Simulation summary

Li2HOI (space group Pnma) by LAK → volume 19.1 A^3/atom; vs experimental value: volume = 19.12 Å³/atom (diffraction)
LiZrNbAg (space group Pmm2), -1% biaxial strain in the (100) plane by PBEsol+D3(BJ)-ATM → volume 16.6 A^3/atom
Hg2PCl (space group P3m1) by r2SCAN meta-GGA → volume 28.8 A^3/atom
TaNb5N6 (space group R32), at 6 GPa by PET-OMat-S (machine-learned potential) → volume 10.9 A^3/atom
Al4P3As (space group Pm), -0.75% biaxial strain in the (100) plane by GFN1-xTB (tight binding) → volume 21.2 A^3/atom
NbMo7N8 (space group P3m1) by PET-OMat-S (machine-learned potential) → volume 10.2 A^3/atom
Ti3MoS7Se (space group P3m1) by PBE+D3(BJ) → volume 18.3 A^3/atom
K3Ta2NbO9 (space group P-3m1) by SevenNet-l3i5 (machine-learned potential) → volume 13.2 A^3/atom